DFT results

compound & space group & case & lab value & functional & remark & top zone-centre optical mode [cm^-1] \\
\hline
Cu3Au-type PdCu₃ & - & - & - & optB88-vdW & without LO-TO splitting & 229 \\
tetragonal AgIn₂Sn & P4mm & - & - & HSE06 hybrid DFT & without LO-TO splitting & 111 \\
CuAu-ordered CuInS₂ & - & +3% biaxial strain in the (100) plane, other dimensions held & unstrained CuInS2 (I-42d): highest zone-centre phonon = 328 cm⁻¹ (infrared spectroscopy) & MACE-MPA-0 (machine-learned potential) & without LO-TO splitting & 262 \\
orthorhombic BaMg₂S₃ & Immm & - & - & SevenNet-l3i5 (machine-learned potential) & without LO-TO splitting & 308 \\
YZr3 & P-6m2 & - & - & HSE06 hybrid DFT & without LO-TO splitting & 154 \\
cubic YLaAl₄ & F-43m & on the lattice of YScAl4 & - & SOGGA & without LO-TO splitting & 438 \\
cubic Ti₂RuRh & Fm-3m & - & - & DFT (PBEsol) & without LO-TO splitting & 257 \\
cubic La₃SnO & Pm-3m & +1.6% biaxial strain in the (001) plane & - & HSE06 hybrid DFT & without LO-TO splitting & 357 \\
tetragonal NbWGe₂Si₂ & P4mm & - & - & PET-OMAD-S (machine-learned potential) & without LO-TO splitting & 361 \\
orthorhombic Si₇C & Amm2 & on the lattice of Ge7C & - & DFT (PBEsol) & without LO-TO splitting & 536 \\
tetragonal WO₃ & P4/nmm & +4.5% shear strain between [001] and [110] & - & DFT (PBEsol) & without LO-TO splitting & 1033 \\
trigonal ordered Ga₀.₂₅Al₀.₇₅As₀.₇₅Sb₀.₂₅ & P3m1 & -1.2% biaxial strain in the (0001) plane & - & GFN1-xTB (tight binding) & without LO-TO splitting & 403 \\
Mg5PdSn & P4/mmm & - & - & DFT (PBEsol) & without LO-TO splitting & 293 \\
InSnSb & P3m1 & +1.5% uniaxial strain along [0001], other dimensions held & - & r2SCAN meta-GGA & without LO-TO splitting & 125 \\
rhombohedral KNa₂LaI₆ & R3 & +1% biaxial strain in the (0001) plane & - & r2SCAN meta-GGA & without LO-TO splitting & 147 \\
chalcopyrite CuAlSe₂ & - & - & - & DFT (PBEsol) & without LO-TO splitting & 360 \\